A neutral Ti monovacancy (8-fold site) in hexagonal Ti₅In₃ [P6₃/mcm] (32-atom cell, In-rich) was studied in HSE06 (remark: doubtful: it includes the strain energy of another functional's geometry), where its energy of formation equals 1.58 eV. A neutral Pd monovacancy (site 3 of 4) in tetragonal Ca₂Pd₉Bi [P4/mmm] (24-atom cell, from the pure elements) was studied in r2SCAN, where its energy of formation equals 1.22 eV. rhombohedral Ti₃Mo₂ [R-3m] was studied in r2SCAN+SOC, where its average DOS within approximately ±0.2 eV of the Fermi level equals 1.181 states/eV per atom. monoclinic Tl₂HfBr₂I₄ [C2/m] was studied in PBEsol, where its average electron effective mass equals 0.94 m0. Within HSEsol, monoclinic Nb₈V₂Mo(100) [C2/m] (15.1 Å film) is found to have a work function φ of 4.13 eV. Within r2SCAN, tetragonal Fe₅Ir(101) [P4/mmm] (10.7 Å film) is found to have a work function φ of 4.10 eV. Within optPBE-vdW, a sheet of monoclinic Sn₄PtS₅Se₅ [Cm] (2 layers) is found to have a calculated band gap E_g of 0.88 eV. orthorhombic La₂Sc₂O₄SeS [Amm2] was studied in r2SCAN (remark: doubtful), where its m_h* (harmonic average over directions) equals 0.669 m0. The (110) surface of Pd2Ag2Al [I4/mmm] (4.1 Å film) was studied in PBEsol (remark: doubtful), where its average DOS within approximately ±0.2 eV of the Fermi level equals 0.420 states/eV per atom. Within PBEsol, trigonal Al₆As₅N [P31m] is found to have a Poisson's ratio (Voigt–Reuss–Hill average) of 0.282, a Vickers hardness predicted by an empirical model of 6.494 GPa, a speed of sound (longitudinal, polycrystalline) of 6.124 km s⁻¹, a speed of sound (shear waves, polycrystal) of 3.372 km s⁻¹ and an elastic-constant Debye temperature T_D of 411.2 K. Within HSE06, a substitutional As impurity at the P site in tetragonal Ta₄CoP [I422] (1 in 4) (remark: doubtful: it includes the strain energy of another functional's geometry) is found to have a ΔE_sub of 1.13 eV. Within PBEsol, the (001) surface of RhCo3Ni2Al6 [C2/m] (12.2 Å film) is found to have a ⟨d_NN⟩ of 2.435 Å, a distance between the top and bottom atomic planes of the slab of 10.39 Å and a shortest interatomic distance d_min of 2.378 Å. orthorhombic YIrGe(110) [Pnma] (3.6 Å film) was studied in optB88-vdW, where its average DOS within approximately ±0.2 eV of the Fermi level equals 0.496 states/eV per atom. As measured, bulk GaTaO4 (P2/c) has a band gap of 4.61 eV (powder, diffuse reflectance). The (100) surface of GaTaO4 [I41md] (9.8 Å film) was studied in HLE16, where its calculated band gap E_g equals 2.03 eV. Within r2SCAN, cubic La₂NiGa₆(110) [Fm-3m] (6.2 Å film) is found to have a surface formation energy of 1.09 J/m2. Within LDA, a neutral Sb monovacancy in orthorhombic Cs₂TiSb₂ [Ibam] (30-atom cell) is found to have a calculated HOMO-LUMO energy gap ΔE_HL of 0.000 eV. Within r2SCAN, orthorhombic TaVCu [Cmmm] is found to have an average volume per atom of 14.4 Å³ per atom. Within PET-OMAD-S+D3(BJ) (machine-learned potential), the (11-20) surface of CdZn3S4 [R3m] (9.6 Å film) is found to have a surface formation energy of 0.68 J/m2. Within r2SCAN, a substitutional Bi impurity at the Ni site in L12 Ni₃Si (1 in 24) is found to have a ΔE_sub of 4.71 eV. rhombohedral CoPd₅ [R32] was studied in optB88-vdW, where its average DOS within approximately ±0.4 eV of the Fermi level equals 1.426 states/eV per atom, its spin polarization ratio near the Fermi energy equals -48.76 % and its maximum atom-resolved spin moment equals 2.107 μ_B. Within SG4, monoclinic Mg₂La₈Ag₄ZnCu [P2/m] is found to have an average DOS within approximately ±0.4 eV of the Fermi level of 1.076 states/eV per atom. Within r2SCAN, tetragonal NbPd₄(100) [I4/m] (6.2 Å film) is found to have a work function φ of 4.43 eV. The neutral C interstitial in tetragonal Hf₄Mn [I4/m] (25-atom cell) was studied in PBEsol, where its average DOS within approximately ±0.4 eV of the Fermi level equals 0.951 states/eV per atom. Within PET-OMat-S (machine-learned potential), monoclinic Nb₂TaMo₆ [C2/m] is found to have an elastic-constant Debye temperature T_D of 368.2 K. cubic Zr₂MoRh(110) [Fm-3m] (6.9 Å film) was studied in r2SCAN, where its work function φ equals 4.28 eV. In the lab, undoped BeTe (zinc blende, F-43m) shows a band gap of 2.8 eV (300 K, indirect, optical reflection). A substitutional S impurity at the Te site in cubic BeTe [F-43m] (6.25% S) was studied in HSE06, where its calculated largest E_g near the Fermi energy equals 2.616 eV and its calculated HOMO-LUMO energy gap ΔE_HL equals 2.616 eV. Within r2SCAN+rVV10, a neutral W monovacancy (next to 6 Se) in hexagonal TaW₃Se₆Te₂ [P-6m2] (36-atom cell, from the pure elements) is found to have an energy of formation of 4.81 eV. Within PBE0@PBE, rhombohedral NaInSe₂(11-20) [R-3m] (4.0 Å film) is found to have a calculated minimum direct band gap of 3.716 eV. Within r2SCAN, a neutral Nb monovacancy (site 1 of 5) in tetragonal TiNb₁₄Al [P4/mmm] (32-atom cell) is found to have an average outward displacement of the defect's nearest neighbors of -0.109 Å and a max. displacement of host atoms of 0.166 Å. A neutral Co vacancy in Mo2Ru3Co3 [P-6m2] (24-atom cell) was studied in r2SCAN, where its average outward displacement of the defect's nearest neighbors equals 0.005 Å and its max. displacement of host atoms equals 0.089 Å. Within PBEsol, monoclinic BaTa₂Se₃S₃ [Cm] (remark: doubtful: the cell and its end members may not have kept one structure) is found to have an excess enthalpy over a mechanical mixture of C2/m BaTa₂S₆ and C2/m BaTa₂Se₆ of -13.57 meV/atom. The (110) surface of Ir2Rh [I4/mmm] (9.5 Å film) was studied in MS0, where its average DOS within approximately ±0.2 eV of the Fermi level equals 1.130 states/eV per atom.